Computed values

Crystal & Symmetry & Case & Functional & Remark & Result & measured \\
\hline
CuSeO$_{3}$ (cupric selenite) & P$\bar{1}$ & - & rVV10 & not the ground state & density 4.410 g/cm³; average nearest-neighbour interatomic distance 1.801 Å; cell parameter along the b axis 5.540 Å; cell parameter along the c axis 7.233 Å; mean distance between the copper site and the 4 closest atoms 1.990 Å & - \\
Ir$_{2}$PdGa$_{3}$ & P4/mmm & under +1.5% shear between [100] and [001] & HSE06 & - & DOS near E$_{F}$ (about ±0.2 eV) 0.199 states/eV per atom; total energy per atom referenced to zero strain 0.709 meV atom⁻¹; shear stress 0.981 GPa & - \\
PtSi (platinum monosilicide) & P4/nmm & - & LDA & - & volume 14.1 Å³/atom & PtSi (Pnma): volume = 14.79 Å³/atom (diffraction) \\
Ti2WCu & P4/mmm & - & rMS-RPBEl & - & volume 15.3 Å³/atom & - \\
SnTi2S6 & C2/m & - & r2SCAN+rVV10 & - & mean distance between the sulfur site and the 3 closest atoms 2.478 Å & - \\
Na2CaSbH & P4/mmm & - & RPA@r2SCAN & - & enthalpy of formation -0.69 eV/atom & - \\
AgScGa & P63/mmc & - & PBEsol & - & enthalpy of formation -0.39 eV/atom & - \\
Sc$_{2}$InN$_{3}$ & P$\bar{3}$m1 & P = 2 GPa & GW (G₀W₀@PBE) & - & computed band gap E$_{g}$ 2.05 eV & - \\
beta-elemental tin & - & biaxially strained by -1% in the (110) plane & HSE06 & - & computed band gap E$_{g}$ 0.00 eV & unstrained Sn (I41/amd): band gap = 0 eV (a metal, no gap) \\
Sr$_{3}$ZnN & Pm$\bar{3}$m & - & r²SCAN & - & DOS near E$_{F}$ (about ±0.2 eV) 0.660 states/eV per atom; free-carrier plasma energy averaged over all directions 3.027 eV; direction-averaged resistivity scaling figure of merit (ρ$_{0λ}$) 23.64 10⁻¹⁶ Ω m² & - \\
K$_{2}$CaZrS$_{4}$ & P2/m & - & GW (G₀W₀@HSE06) & - & computed band gap E$_{g}$ 2.89 eV & - \\
TiAl3-type TaPt$_{3}$ & - & - & r²SCAN & - & density 20.41 g/cm³; average nearest-neighbour interatomic distance 2.783 Å; lattice parameter a 3.936 Å; cell parameter along the c axis 8.048 Å; mean distance between the platinum site and the 12 closest atoms 2.804 Å & - \\
YAgZn & P$\bar{6}$m2 & - & rSCAN & - & DOS near E$_{F}$ (about ±0.4 eV) 0.689 states/eV per atom & - \\
greenockite (cadmium monosulfide) & - & uniaxial strain ∥ [0001]: +3% & r2SCAN+D3(BJ) & - & total energy per atom referenced to zero strain 4.487 meV atom⁻¹; σ$_{uniaxial}$ (tensile > 0) 2.010 GPa & - \\
LaFClI & R3m & biaxially strained by +0.75% in the (0001) plane & rVV10 & - & volume 28.0 Å³/atom & - \\
Sr2PdCu & R3m & - & HSE06 & without LO-TO splitting & highest phonon wavenumber at q = 0 (without LO–TO splitting) 184 1/cm & - \\